Computed values

Calculations on NaNS3 [R-3c] with GGA-PBEsol (remark: doubtful) yield a lattice constant c of 14.02 Å.

Calculations on SnSi3 [P-4m2] (-1.6% uniaxial strain along [100]) with r²SCAN yield a lattice constant c of 5.785 Å, a density of 3.637 g/cm³, a mean distance to the nearest neighbour of 2.427 Å, a shortest distance from Si to its first shell of neighbours of 2.380 Å, a longest distance from Si to its first shell of neighbours of 2.560 Å and a mean transverse strain of 0.330 %.

With GGA-PBEsol, we obtain for hexagonal close-packed elemental magnesium (+3% biaxial strain in the (10-10) plane) a lattice constant c of 5.293 Å, a density of 1.738 g/cm³, a mean distance to the nearest neighbour of 3.139 Å, a shortest distance from Mg to its first shell of neighbours of 3.139 Å, a longest distance from Mg to its first shell of neighbours of 3.277 Å and a strain normal to the (10-10) plane of -2.823 %. Measurements on unstrained Mg (P63/mmc) find a density of 1.74 g/cm³ (cast). Measurements on unstrained Mg (hcp, P63/mmc) find a = 3.209, c = 5.211 Å (powder, 300 K, X-ray diffraction).

Calculations on WC-type molybdenum monocarbide (-0.75% uniaxial strain along [11-20]) with GGA-PBEsol yield a lattice constant c of 2.809 Å, a density of 8.863 g/cm³, a mean distance to the nearest neighbour of 2.176 Å, a shortest distance from C to its first shell of neighbours of 2.176 Å, a longest distance from C to its first shell of neighbours of 2.182 Å and a mean transverse strain of 0.163 %. As measured, unstrained MoC (γ, hexagonal, P-6m2) has a = 2.898, c = 2.809 Å (possibly oxygen-stabilised) and a density of 8.7 g/cm³.